formula; symmetry; system; method; remark; result; observed
Cd2ZnS2Te; Cm; neutral antisite Zn on the Te sublattice, 36 atoms per supercell; hybrid DFT (HSE06); -; "computed widest gap near the Fermi level 1.179 eV; computed gap between filled and empty levels 1.179 eV"; -
K2NaLiTe2; P-4m2; neutral Na self-interstitial, 24 atoms per supercell; DFT-PBEsol; -; "computed widest gap near the Fermi level 2.046 eV; computed gap between filled and empty levels 0.000 eV"; -
Zn7S4Se3; R3m; P substituting for S (site 1 of 4), 8.33% P; hybrid DFT (HSE06); -; "computed widest gap near the Fermi level 2.512 eV; computed gap between filled and empty levels 0.000 eV"; -
Al6N2P3As; Cm; -; optPBE-vdW; -; "computed widest gap near the Fermi level 0.741 eV; computed gap between filled and empty levels 0.741 eV"; -
ordered Ga0.25Al0.75As; Cm; neutral antisite Al on the As sublattice (site 1 of 8), 32 atoms per supercell; hybrid DFT (HSE06); doubtful; "computed widest gap near the Fermi level 0.387 eV; net spin moment of the cell 0.500 μB; largest spin moment on one atom 0.097 μB"; undoped Ga0.25Al0.75As (alloy, F-43m): band gap 2.0 eV (300 K, indirect, Schottky barrier photoresponse)
Zn4P6N12O; I-43m; In dopant on a Zn site, 1-in-8 replacement; GW (G0W0 from r2SCAN); -; "computed widest gap near the Fermi level 1.784 eV; computed gap between filled and empty levels 1.757 eV"; -
scheelite-type CaMoO4; I41/a; W substituting for Mo, 1 in 8; hybrid DFT (HSE06); -; "computed widest gap near the Fermi level 4.918 eV; computed gap between filled and empty levels 4.918 eV"; undoped CaMoO4 (I41/a): band gap 4.76 eV (single crystal, optical absorption edge)
Ba2Cu2Cd2S5; C2/m; Zn substituting for Cu, 1 in 6; hybrid DFT (HSE06); -; "computed widest gap near the Fermi level 1.199 eV; computed gap between filled and empty levels 0.000 eV"; undoped Ba2Cu2Cd2S5 (C2/m): band gap 2.21 eV (UV-vis diffuse reflectance)
BaMgS2O8; R-3; vanadium dopant on a S site, 16.7% V doping; r2SCAN+D3(BJ); -; "computed widest gap near the Fermi level 3.540 eV; computed gap between filled and empty levels 0.717 eV"; -
Ta2Co2AlSb; I-42d; neutral Co vacancy, 24-atom cell; DFT (LDA); -; "computed widest gap near the Fermi level 0.385 eV; computed gap between filled and empty levels 0.000 eV"; -
TiSi4C5; Cm; -; r2SCAN+rVV10; -; "computed widest gap near the Fermi level 1.658 eV; computed gap between filled and empty levels 1.658 eV"; -
Cd2Hg2ZnTe5; I-4m2; As dopant on a Te site (next to 4 Hg), 10% As doping; hybrid DFT (HSE06); -; "computed widest gap near the Fermi level 0.645 eV; computed gap between filled and empty levels 0.000 eV"; -
orpiment (As2S3); P21/c; Sb dopant on an As site (site 2 of 2), 1-in-16 replacement; rVV10; -; "computed widest gap near the Fermi level 1.568 eV; computed gap between filled and empty levels 1.568 eV"; undoped As2S3 (monoclinic alpha (orpiment), P21/c): band gap 2.7 eV (optical absorption)
Mg2CdZn2Te5; I-4m2; Sb dopant on a Mg site, 1-in-6 replacement; hybrid DFT (HSE06); doubtful: the cells may differ in a second way, such as a distortion that only some of them made, so their differences needn't come from the stated change; "computed widest gap near the Fermi level 0.963 eV; computed gap between filled and empty levels 0.963 eV"; -
3R-CuCNS; -; -; hybrid DFT (HSE06); -; "computed widest gap near the Fermi level 3.526 eV; computed gap between filled and empty levels 3.526 eV"; band gap 3.6 eV (beta, hexagonal (rhombohedral), powder, UV-visible absorption)
stannite Cu2CdSnTe4; -; -; DFT (r2SCAN); -; "computed widest gap near the Fermi level 0.493 eV; computed gap between filled and empty levels 0.161 eV"; -